- CaIn2CdCl6 (space group No. 146): HSE06 formation enthalpy -1.45 eV atom⁻¹
- KAuH2S2 (space group No. 6): PBEsol formation enthalpy -0.36 eV atom⁻¹
- Ti3GeO (space group No. 221): PBEsol formation enthalpy -1.32 eV atom⁻¹
- Fe14MnCo (space group No. 139): r2SCAN (remark: doubtful: it includes the strain energy of another functional's geometry) formation enthalpy 0.05 eV atom⁻¹
- AsS (space group No. 36): mBEEF (remark: doubtful: it includes the strain energy of another functional's geometry) formation enthalpy 0.21 eV atom⁻¹ [experimental value: As4S4 (P21/c): formation enthalpy = -138.1 kJ/mol (298.15 K, derived from fluorine bomb calorimetry)]
- Cu2Ge3Se5 (space group R-3m): PBEsol formation enthalpy -0.19 eV atom⁻¹
- Ti7Rh6 (space group No. 166): MACE-MPA-0 (machine-learned potential) formation enthalpy -0.58 eV atom⁻¹
- Ba2GeTe3 (space group No. 164): mBEEF formation enthalpy -1.26 eV atom⁻¹
- RbKCuAs (space group No. 11): PET-OMat-S (machine-learned potential) formation enthalpy -0.33 eV atom⁻¹
- TaIr2Co (space group No. 40): PBEsol formation enthalpy -0.52 eV atom⁻¹
- CsRb3Zn2Sn2 (space group Pm): r2SCAN formation enthalpy -0.24 eV atom⁻¹
- TiAg2Pt (space group No. 123): PBEsol formation enthalpy -0.15 eV atom⁻¹